Simulation summary

G0W0+BSE predicts that beta-cristobalite SiO2 (I-42d) has a binding energy of the first direct exciton of 1.395 eV and a refractive index at λ = 589 nm from the Bethe–Salpeter equation of 1.493. Experiment gives SiO2 (α-quartz, P3121) an exciton binding energy of 0.6 eV (single crystal, approximate, absorption edge minus first exciton peak) and a refractive index of 1.5442 (at 589.2 nm).
G0W0+BSE predicts that B1 KBr has a binding energy of the first direct exciton of 0.867 eV, an energy of the lowest optically active exciton of 6.525 eV and a refractive index at λ = 589 nm from the Bethe–Salpeter equation of 1.656. When it is measured, the exciton binding energy is 0.7 eV (tightly bound (Frenkel) exciton) and the refractive index is 1.56 (at 632 nm).
HSE06+BSE predicts that rhombohedral CuScO2 has a binding energy of the first direct exciton of 0.309 eV, an energy of the lowest optically active exciton of 3.324 eV, a strong-absorption edge at α = 10 × 10⁴ cm⁻¹ of 3.151 eV, a R at 589 nm of 17.98 % and a RI at 589 nm of 2.473. In the lab, it shows an exciton binding of 0.38 eV (the top of a reported range from 0.3 eV).
evGW0+BSE predicts that Ba2CPNI2 (Cm, monoclinic) has a binding energy of the first direct exciton of 1.162 eV, an energy of the lowest optically active exciton of 3.998 eV, a R at 589 nm of 12.82 % and a RI at 589 nm of 2.115.